Al3PAs2 in P3m1 | PBE+D3(BJ) | volume per atom: 22 Å^3/atom
Co₅Ni₂SiGe₃ in P6̄m2, under 6 GPa | GGA-PBEsol | volume per atom: 11 Å^3/atom
TaRuO4 in Cmmm | PET-OMat-S (machine-learned potential) | volume per atom: 11 Å^3/atom
ordered AlP₀.₇₅As₀.₂₅ in Amm2 | SevenNet-l3i5 (machine-learned potential) | volume per atom: 21 Å^3/atom
Mo, under 10 GPa | MACE-MPA-0 (machine-learned potential) | volume per atom: 15 Å^3/atom; vs measured: Mo (Im-3m) at ambient pressure: volume = 15.57 Å³/atom (diffraction)
Ge₂SiN₄ in P2₁/m | GGA-PBE | volume per atom: 12 Å^3/atom
ordered Ge₀.₅Sn₀.₅S in P4mm, under 2 GPa | rev-vdW-DF2 | volume per atom: 22 Å^3/atom
ZrCrCSi in R3m, under 6 GPa | PET-OMat-S (machine-learned potential) | volume per atom: 13 Å^3/atom
Fe2AgF6 in P42nm | PBE+U | volume per atom: 14 Å^3/atom
AlB₂As₃ in P6̄m2, under 2 GPa | PBE+D3(BJ) | volume per atom: 17 Å^3/atom
KRbAl₂Ge₂O₈ in P3, (0001)-plane biaxial strain: +2% | r²SCAN | volume per atom: 16 Å^3/atom
AgCuAs₂Se₂ in Pmn2₁ | PET-OMat-S (machine-learned potential) | volume per atom: 24 Å^3/atom
ordered Sn₀.₁₂₅Si₀.₈₇₅ in P4̄3m, (001)-plane biaxial strain: +1% | r²SCAN | volume per atom: 22 Å^3/atom
CrNiSe₂ in P3̄m1, +1.6% uniaxial strain parallel to [11̄00] | PET-OMat-S (machine-learned potential) | volume per atom: 17 Å^3/atom
In₂LiGe in F4̄3m | r²SCAN | volume per atom: 22 Å^3/atom
Sc₂HfO₅ in Cmc2₁, -3.6% uniaxial strain parallel to [100] | WC | volume per atom: 13 Å^3/atom
GeSi5 in Pmma, at 3 GPa | GFN1-xTB (tight binding) | volume per atom: 22 Å^3/atom
TaAl₅C₄Si₂ in P3̄m1 | PET-OMat-S (machine-learned potential) | volume per atom: 12 Å^3/atom
LaScO3 in R3c | MACE-MPA-0 (machine-learned potential) | volume per atom: 14 Å^3/atom; vs measured: LaScO3 (Pnma): volume = 13.31 Å³/atom (diffraction)
Pb₂InNbO₆ in P4/mmm | DFT-LDA | volume per atom: 13 Å^3/atom
ordered Mg₀.₅Zn₀.₅O in R3̄m | MACE-MPA-0 (machine-learned potential) | volume per atom: 10 Å^3/atom
LiBiCl₄ in C2/m | SevenNet-l3i5+D3(BJ) (machine-learned potential) | volume per atom: 26 Å^3/atom
ordered Ga₀.₅Al₀.₅P in P3m1, (112̄0)-plane biaxial strain: +2.4% | DFT-LDA | volume per atom: 21 Å^3/atom
Li₅NaCl₆ in C2/m | DFT-LDA | volume per atom: 16 Å^3/atom